DFT results

Cr₂Te₃ (chromium(III) telluride) (space group #148)
functional: LDA
highest spin moment of any atom: 2.506 Bohr magnetons
measured: Cr2Te3 (P-31c): ordered moment = 2.78 μB (for Cr, the largest of three Cr sites, by neutron scattering, on a single crystal)

AgCrF₆Zn (space group #102)
functional: PBE+U
highest spin moment of any atom: 2.930 Bohr magnetons

CaCo₂La₂ (space group #15)
functional: PBE
highest spin moment of any atom: 0.000 Bohr magnetons

CdGeCrO4 (space group Pnma)
functional: r2SCAN
highest spin moment of any atom: 3.650 Bohr magnetons

BaBiFeO₆Pb (space group #216), ↑↓↑↓ spin stacking of (111) planes
functional: PBE
highest spin moment of any atom: 2.380 Bohr magnetons

Co₃CrGa₂V₂ (space group #224)
functional: PBE
highest spin moment of any atom: 1.330 Bohr magnetons

Sr2NiTeO6 (space group I4/m)
functional: r2SCAN
highest spin moment of any atom: 1.680 Bohr magnetons

CrNiO₅Si (space group #15)
functional: PBE+U
highest spin moment of any atom: 2.230 Bohr magnetons

Cs2Ni3ZrF12 (space group R-3m)
functional: r2SCAN
highest spin moment of any atom: 1.770 Bohr magnetons

Ba₂CaMn₃O₆ (space group #69)
functional: r2SCAN
highest spin moment of any atom: 4.270 Bohr magnetons

Ga₂Ni₂O₉Y₂ (space group #55)
functional: PBE+U
highest spin moment of any atom: 1.560 Bohr magnetons

IrNa₄O₆Ru (space group #5), +1.5% strain applied along the [100] axis
functional: PBE
highest spin moment of any atom: 1.585 Bohr magnetons

CaCoO₆Si₂ pyroxene, FM
functional: HSEsol
highest spin moment of any atom: 2.733 Bohr magnetons
measured: CaCoO6Si2 (C2/c): ordered moment = 3.3 μB (for Co, neutron powder diffraction)

FGaMnO₅Sr₂ (space group #47)
functional: r2SCAN
remark: not the ground state
highest spin moment of any atom: 2.443 Bohr magnetons

InSbNi2O6 (space group R3), -1% biaxial strain in the (0001) plane
functional: PBEsol
highest spin moment of any atom: 1.378 Bohr magnetons
E_strain: 1.942 meV/atom
mean in-plane stress (negative in compression): -2.856 GPa
measured: unstrained InSbNi2O6 (trigonal corundum-related Ni3TeO6 type, R3): ordered moment = 1.89 μB (for Ni, 1.7 K, neutron powder diffraction)

C₇Co₃Cr₃Ir (space group #63)
functional: PBE
highest spin moment of any atom: 1.560 Bohr magnetons

CoO₁₀P₂Sn₂ (space group #14)
functional: r2SCAN
highest spin moment of any atom: 2.710 Bohr magnetons

Fe₃Li₃O₈Pd (space group #166), (0001) biaxial strain, ε = -1.6%
functional: r2SCAN
highest spin moment of any atom: 4.104 Bohr magnetons
E_strain: 5.751 meV/atom
mean in-plane stress (negative in compression): -5.613 GPa

MnCu4Al5 (space group Imma)
functional: PBE
highest spin moment of any atom: 2.320 Bohr magnetons

CuNiO₂Tl (space group #62)
functional: r2SCAN
highest spin moment of any atom: 1.130 Bohr magnetons

K₆NiO₁₄V₆ (space group #148)
functional: r2SCAN
highest spin moment of any atom: 1.640 Bohr magnetons

EuCaMn4P4 (space group P2/m), +1.6% biaxial strain in the (001) plane, other dimensions held
functional: PBE
highest spin moment of any atom: 6.425 Bohr magnetons
E_strain: 5.500 meV/atom
mean in-plane stress (negative in compression): 3.325 GPa

antifluorite potassium hexabromorhenate (space group #225), (001) biaxial strain, ε = +2.4%
functional: TASK
remark: not the ground state
highest spin moment of any atom: 2.547 Bohr magnetons

CrLi₂O₃ (space group #9)
functional: HSEsol
highest spin moment of any atom: 1.734 Bohr magnetons

Gd3Au6Sn3Si2 (space group Pmmn)
functional: PBE+U
highest spin moment of any atom: 6.960 Bohr magnetons

K2Co6O7 (space group Pnnm)
functional: PBE+U
highest spin moment of any atom: 2.630 Bohr magnetons

FePb2SbO6 (space group P4/mmm), at 4 GPa
functional: r2SCAN
highest spin moment of any atom: 3.917 Bohr magnetons

AlLaMnO₅ (space group #144)
functional: PBE+U
highest spin moment of any atom: 3.030 Bohr magnetons

O₆V₂Y (space group #5)
functional: PBE+U
highest spin moment of any atom: 0.990 Bohr magnetons

Lu3Ni2Ge3 (space group Cmcm)
functional: PBE
highest spin moment of any atom: 0.000 Bohr magnetons

CrOCl (chromium(III) oxychloride), nanosheet, in-plane strain: +1.6%, biaxial
functional: r2SCAN
highest spin moment of any atom: 2.751 Bohr magnetons

NaO₄V₂ (space group #59)
functional: r2SCAN
highest spin moment of any atom: 1.660 Bohr magnetons